First-principles data

We ran TPSS on FePtB2 in Pmc2_1, No. 26 (with the lattice vectors of FeNiB2) (remark: doubtful: the average over energy may be far from the value at the Fermi level itself, and can even change the other way) and found that its electronic DOS in a window of about ±0.2 eV centered on the Fermi energy is 0.237 states/eV per atom.
We ran WC on P4As in I4/mmm, No. 139 and found that its electronic DOS in a window of about ±0.2 eV centered on the Fermi energy is 0.375 states/eV per atom.
When Al8Te4Se3S in P3m1, No. 156 (with the lattice vectors of Ga8Te4Se3S) is calculated with r²SCAN+D3(BJ), the mean nearest-neighbour distance is 2.525 Å and the mean distance between the aluminum site and the 4 closest atoms is 2.545 Å.
We ran GGA-PBEsol on AlB2P2As in I-4m2, No. 119 and found that its bulk modulus B0 is 124 GPa.
We ran r²SCAN+D4 on rhombohedral elemental antimony in R-3m, No. 166 ((11-20) in-plane biaxial strain of +2.25%) (remark: doubtful: the k-mesh, or the interpolation on it, may be too coarse) and found that its electronic DOS in a window of about ±0.2 eV centered on the Fermi energy is 0.070 states/eV per atom.
When Mg4ReN4 in P-43m is calculated with GGA-PBE, the magnetic moment is 0.2 μB/atom.
We ran GGA-PBEsol on Sr2HgCrS4 in P4/mmm (+1.5% shear strain between [001] and [100]) and found that its magnetic moment is 0.0 μB/atom.
We ran SevenNet-l3i5 (machine-learned potential) on aluminium nitride in Fm-3m, No. 225 (under 1.5 GPa) and found that its mean atomic volume is 8 A^3/atom. In experiments on AlN (P63mc) at ambient pressure, the volume is 10.43 Å³/atom (diffraction).